{"formula": "Mg4H7F", "sg": "No. 38", "xc": "DFT-PBEsol", "transverse elastic wave velocity in the polycrystal [km s⁻¹]": 4.535, "Debye characteristic temperature from elastic data [K]": 691.5}
{"formula": "WSSe", "case": "two-dimensional crystal", "xc": "DFT-HSE06", "remark": "doubtful", "ionization potential (IP) [eV]": 5.49}
{"formula": "Sr3CoO4F", "sg": "No. 140", "xc": "PBE+U", "net spin moment [μB per atom]": 0.00}
{"formula": "HfSn2S6", "sg": "No. 12", "case": "at p = 3 GPa", "xc": "HSE06@PBE", "calculated bandgap energy [eV]": 1.01}
{"formula": "ordered AlAs0.75Sb0.25", "sg": "No. 8", "case": "(010)-plane biaxial strain: +3%", "xc": "DFT (LDA)", "hole effective mass m_h* harmonically averaged over directions [m0]": 0.205, "strain energy [meV per atom]": 18.73, "avg. in-plane stress (+ = tension) [GPa]": 4.082}
{"formula": "TaV2N3", "sg": "No. 8", "xc": "optB88-vdW", "near-Fermi-level density of states (DOS, window half-width ≈ 0.2 eV) [states/eV per atom]": 0.133}
{"formula": "InGaAlP3", "sg": "Cm", "xc": "MACE-MPA-0 (machine-learned potential)", "remark": "without LO-TO splitting", "highest optical phonon frequency at Γ [cm^-1]": 414}
{"formula": "SbNbO4", "sg": "Pnna", "xc": "DFT-PBE", "remark": "doubtful: it includes the strain energy of another functional's geometry", "E_form [eV/atom]": -2.05}
{"formula": "Li2CdSiTe4", "sg": "No. 82", "xc": "DFT-PBE", "average volume per atom [Å^3/atom]": 31.7}
{"formula": "ordered Ge0.625Si0.375", "sg": "No. 156", "case": "at p = 2 GPa", "xc": "MACE-MPA-0 (machine-learned potential)", "average volume per atom [Å^3/atom]": 21.7}
{"formula": "rock-salt thallium(I) bromide", "xc": "DFT-PBE", "average volume per atom [Å^3/atom]": 38.7, "lab value": "TlBr (Pm-3m): volume = 31.52 Å³/atom (diffraction)"}
{"formula": "cubic aluminum antimonide", "case": "(110)-plane biaxial strain: +1.5%", "xc": "PET-MAD-S 1.6 (machine-learned potential)", "strain energy [meV per atom]": 4.189, "avg. in-plane stress (+ = tension) [GPa]": 1.498}